DFT results

crystal	symmetry	case	functional	remark	result	measured
Ga₂AlN₂P	P3m1, No. 156	-	HSE06	doubtful: it includes the strain energy of another functional's geometry	heat of formation -0.48 eV/atom	-
Zr3RhPd2Al3	P-62m	-	r2SCAN	-	near-Fermi-level density of states (DOS, window half-width ≈ 0.2 eV) 0.578 states/eV per atom	-
TiW₂NbC₄ (titanium tungsten niobium carbide)	Pmm2, No. 25	-	LDA	-	volume 10.2 Å3/atom	-
Nb₃Cu₂ intermetallic	I4/mmm, No. 139	using the V₃Cu₂ cell parameters	LAK	-	near-Fermi-level density of states (DOS, window half-width ≈ 0.2 eV) 0.550 states/eV per atom	-
Mg₂Sn₂Se₃Te	Cm, No. 8	-	r2SCAN+SOC	-	volume 25.8 Å3/atom	-
InBPAs	P3m1	-	HLE17	doubtful: the gap is so narrow that the bands may be crossed or inverted	calculated E_gap 0.03 eV	-
SrO₄ (strontium oxide)	P2/m, No. 10	-	r2SCAN	doubtful	unit cell dimension c 6.227 angstrom; mean nearest-neighbour distance 1.593 angstrom	-
Ba₂AuCu intermetallic	P4/mmm, No. 123	-	PBEsol	-	resistivity–mean free path product in the basal plane 10.98 10⁻¹⁶ Ω m²; ρ × λ parallel to the c axis 11.77 10⁻¹⁶ Ω m²; Poisson's ratio (Hill) 0.307; vL (polycrystal) 2.612 km s⁻¹; transverse wave speed cT in a polycrystalline solid 1.377 km s⁻¹; Debye temperature (elastic) 148.8 K	-
ordered Hf₀.₅Ti₁.₅Zn	P3̄m1, No. 164	using the HfTi₃Al₂ cell parameters	HSE06	-	near-Fermi-level density of states (DOS, window half-width ≈ 0.2 eV) 0.317 states/eV per atom; spin polarization ratio near the Fermi energy -17.66 %; largest atomic spin magnetic moment 1.304 Bohr magnetons	-
GeS₂	I4̄2d, No. 122	-	HISS	-	volume 24.0 Å3/atom	volume 22.88 Å³/atom (diffraction)
Cs₂HOCl	P2₁/m, No. 11	-	r2SCAN+D3(BJ)-ATM	-	heat of formation -1.78 eV/atom	-
CaMg₃Ta₂N₆ (calcium magnesium tantalum nitride)	P1, No. 1	using the CaMg₃As₂N₆ cell parameters	HSE06	-	calculated smallest valence-to-conduction band gap at the same k-point 4.251 eV	-
LaYRhCu intermetallic	Amm2, No. 38	-	OFR2	doubtful: it includes the strain energy of another functional's geometry	heat of formation -0.49 eV/atom	-
Be₆Te₅O	P31m, No. 157	-	LDA	-	volume 18.2 Å3/atom	-
TiFe2Co2Au	Imm2	+2% biaxial strain in the (001) plane	MVS	doubtful	net spin moment 1.24 Bohr magnetons per atom	-
Mg6HgS6Se	R3m	-	PET-OMat-S (machine-learned potential)	-	heat of formation -1.21 eV/atom	-
WVC₂ (tungsten vanadium carbide)	Amm2, No. 38	-	MS-PBEl	-	calculated E_gap 0.00 eV	-
Zn₃Ga₂O₆ (zinc gallium oxide)	R3m, No. 160	-	r2SCAN+rVV10	-	CBM effective mass 0.22 m0	-
AuCrO₂ (gold chromium oxide)	P6₃/mmc, No. 194	-	LAK	not the ground state	calculated E_gap 1.36 eV	-
Nb₃Sc₂Zn intermetallic	P4/mmm, No. 123	using the Zr₃Sc₂Zn cell parameters	HSE06	-	calculated E_gap 0.00 eV	-
Ca₄AsSeSCl	I4̄m2, No. 119	under uniaxial strain of +0.5% in the [100] direction	PBEsol	-	frequency of the lowest Γ-point optical mode (negative values denote imaginary frequencies) 89.35 1/cm	-
Ba₂MgF₆ (barium magnesium fluoride)	I4/mmm, No. 139	-	PBEsol	-	heat of formation -3.77 eV/atom	-
CoIr₇ intermetallic	Fm3̄m, No. 225	-	mBEEF	-	net spin moment 0.40 Bohr magnetons per atom	-
In₂SiO	I4̄2d, No. 122	-	HISS	-	calculated E_gap 0.00 eV	-